{"compound": "β-FeB", "method": "r²SCAN+D3", "polycrystalline shear modulus G [GPa]": 170, "Young's modulus of a randomly oriented polycrystal [GPa]": 413, "isotropic Poisson's ratio": 0.217, "second-order elastic constant C11 [GPa]": 365, "second-order elastic constant C12 [GPa]": 180, "second-order elastic constant C13 [GPa]": 127, "measured": "Young's modulus = 343.23 GPa (293 K), Poisson's ratio = 0.15"}
{"compound": "BiTaO4", "space_group": "Pnna", "method": "revTPSS", "computed electronic band gap [eV]": 3.12, "measured": "BiTaO4 (phase not stated): band gap = 2.7 eV"}
{"compound": "RhSi (rhodium silicide)", "space_group": "No. 14", "method": "DFT (PBEsol)", "computed electronic band gap [eV]": 0.00}
{"compound": "CsCl-type TlI", "space_group": "Pm-3m", "method": "DFT (PBEsol)", "computed electronic band gap [eV]": 1.35, "measured": "TlI (Cmcm): band gap = 2.79 eV"}
{"compound": "AgInTe2", "space_group": "I-42d", "system": "on the r2SCAN+rVV10 structure", "method": "r²SCAN+rVV10 with independent particles and HSE06's gap", "optical dielectric constant": 9.04, "measured": "electronic permittivity = 6.48 (300 K, E perpendicular to [111])"}
{"compound": "C15 TaV2", "space_group": "Fd-3m", "method": "BLYP", "site-resolved spin magnetic moment of Ta [μB]": 0.00, "site-resolved spin magnetic moment of V [μB]": 0.00}
{"compound": "CsSmCdSe3", "space_group": "Cmcm", "method": "r²SCAN+D4", "ΔE_f [eV/atom]": -1.61}
{"compound": "CeCo3B2", "space_group": "P6/mmm", "method": "r²SCANh", "average volume per atom [Å³ per atom]": 11.1, "measured": "volume = 11.23 Å³/atom (diffraction)"}